Simulation summary

Q: What does r²SCAN give for Zn2Ga3ScO8 [R-3m, No. 166] (remark: without LO-TO splitting)?
A: The highest optical phonon frequency at Γ is 688 cm-1.

Task: estimate the r²SCAN result for Ti5Fe [P4/mmm, No. 123].
Answer: mean atomic volume 15.7 Å3/atom

Q: What does WC give for AuCu4 [I4/m]?
A: The electronic density of states near the Fermi level (within about 0.2 eV) is 0.283 states/eV per atom.

Q: What does GGA-PBEsol give for Nb8MoW [P-1, No. 2]?
A: The mean atomic volume is 17.0 Å3/atom.

Q: What does GGA-PBEsol give for CsRb3Tl2In2Te4 [Pm]?
A: The mean atomic volume is 41.2 Å3/atom.

Task: estimate the r²SCAN result for LiPt2Au9 [P-3m1].
Answer: formation enthalpy -0.12 eV atom⁻¹

Q: What does HSE give for GaB3Sb3As [Pmm2, No. 25]?
A: The formation enthalpy is 0.19 eV atom⁻¹.

Task: estimate the GGA-PBEsol result for MnAl12 [Im-3].
Answer: softest optical mode frequency at q = 0 (negative if unstable) 162.3 cm-1

Q: What does GGA-PBEsol give for VCrB [Ima2, No. 46]?
A: The formation enthalpy is -0.52 eV atom⁻¹.

Task: estimate the GGA-PBEsol result for TaMoW6 [P4/mmm, No. 123].
Answer: K_0 305 GPa

Q: What does GGA-PBEsol give for CoRh3Si8 [Pm-3m]?
A: The calculated band gap E_g is 0.00 eV.

Task: estimate the SevenNet-l3i5 (machine-learned potential) result for AgCuBr6 [R-3] (remark: doubtful: it relaxed to a cell whose proportions differ from the given one's by over 8%; without LO-TO splitting).
Answer: highest optical phonon frequency at Γ 191 cm-1

Task: estimate the PET-MAD-S 1.6 (machine-learned potential) result for TiTaAgAl [Pmmm, No. 47].
Answer: mean atomic volume 16.5 Å3/atom

Q: What does r²SCAN+SOC give for MgCdPt2In2 [P-4m2] (+1% biaxial strain in the (001) plane)?
A: The electronic density of states near the Fermi level (within about 0.2 eV) is 0.411 states/eV per atom.

Task: estimate the MACE-MPA-0 (machine-learned potential) result for Cu2GaAl3 [P-4m2].
Answer: K_0 93 GPa

Task: estimate the N12 result for BaSrAg2P2 [P-3m1, No. 164] (remark: doubtful: the gap is so narrow that the bands may be inverted).
Answer: hole effective mass (harmonic mean over directions) 0.115 mₑ

Q: What does DFT-LDA give for GaAl2As3 [I-4m2, No. 119] (-2.4% biaxial strain in the (110) plane)?
A: The mean atomic volume is 21.8 Å3/atom.

Q: What does GGA-PBEsol give for Mn2As2O7 (manganese pyroarsenate) [C2/m, No. 12] (remark: not the ground state)?
A: The highest spin moment of any atom is 4.252 μ_B.

Task: estimate the r²SCAN+D3(BJ) result for As3P [P-1, No. 2].
Answer: mass per unit volume 4.727 g/cm3, nearest-neighbor distance averaged over all atoms 2.349 Å, lattice parameter a 5.765 Å, length of lattice vector b 5.816 Å, unit cell dimension c 5.818 Å and average distance from P to its 3 nearest neighbors 2.350 Å

Q: What does HSE give for SrAl2Te4 [I422, No. 97] (-0.75% biaxial strain in the (001) plane)?
A: The calculated band gap E_g is 2.21 eV.

Q: What does r²SCAN give for In2P2S2Te3Se3 [P1, No. 1]?
A: The CBM effective mass is 0.66 mₑ.

Task: estimate the GGA-PBEsol result for FeNi3 [I4/mmm, No. 139].
Answer: formation enthalpy -0.07 eV atom⁻¹

Q: What does r²SCAN give for MgVO3 [Cmcm, No. 63]?
A: The mean atomic volume is 13.9 Å3/atom.
Experimentally, MgVO3 (Cmmm) has a volume of 13.88 Å³/atom (diffraction).

Task: estimate the DFT-LDA result for MgHfO3 (magnesium hafnate) [R3c, No. 161].
Answer: mean atomic volume 11.0 Å3/atom